Simulation summary

At the DFT-r2SCAN level, NiCr2SnO6 (space group R3) (biaxially strained by -0.75% in the (11-20) plane) shows an average volume per atom of 10.3 Å3/atom.
At the PET-MAD-S 1.6+D3(BJ) (machine-learned potential) level, SiCl2F3I (space group Cmce) (pressure: 1 GPa) shows an average volume per atom of 20.9 Å3/atom.
At the DFT-PBEsol level, CuZr2Sb3 (space group P-4m2) (biaxially strained by +2% in the (001) plane) shows an average volume per atom of 21.9 Å3/atom. When unstrained CuZr2Sb3 (P-4m2) is measured, the volume is 22.51 Å³/atom (diffraction).
According to MACE-MPA-0 (machine-learned potential), AlBAs2 (space group R3m) has an average volume per atom of 18.5 Å3/atom.
According to DFT-r2SCAN, Pt3Ir2Co5 (space group P3m1) (biaxially strained by +1.5% in the (0001) plane) has an average volume per atom of 13.4 Å3/atom.
According to DFT-PBEsol, Nb5W4 (space group I4/mmm) (biaxially strained by -0.5% in the (001) plane) has an average volume per atom of 16.5 Å3/atom.
According to DFT-PBEsol, LaYLu2O6 (space group P4/mmm) has an average volume per atom of 14.6 Å3/atom.
According to DFT-PBEsol, TiAu6Ag (space group C2/m) has an average volume per atom of 16.7 Å3/atom.
According to r²SCAN+D3(BJ), Bi3AsS2Te4 (space group R3m) has an average volume per atom of 29.8 Å3/atom.
At the r²SCAN+D3(BJ) level, C10H14O4Pt (space group P-1) (pressure: 4 GPa) shows an average volume per atom of 7.7 Å3/atom. Experiment gives C10H14O4Pt (P-1) at ambient pressure a volume of 9.54 Å³/atom (200 K, diffraction).
At the DFT-r2SCAN level, YIn2AlSb4 (space group I4/mmm) shows an average volume per atom of 28.0 Å3/atom.
At the DFT-r2SCAN level, GaAl2B2P5 (space group R3m) shows an average volume per atom of 16.8 Å3/atom.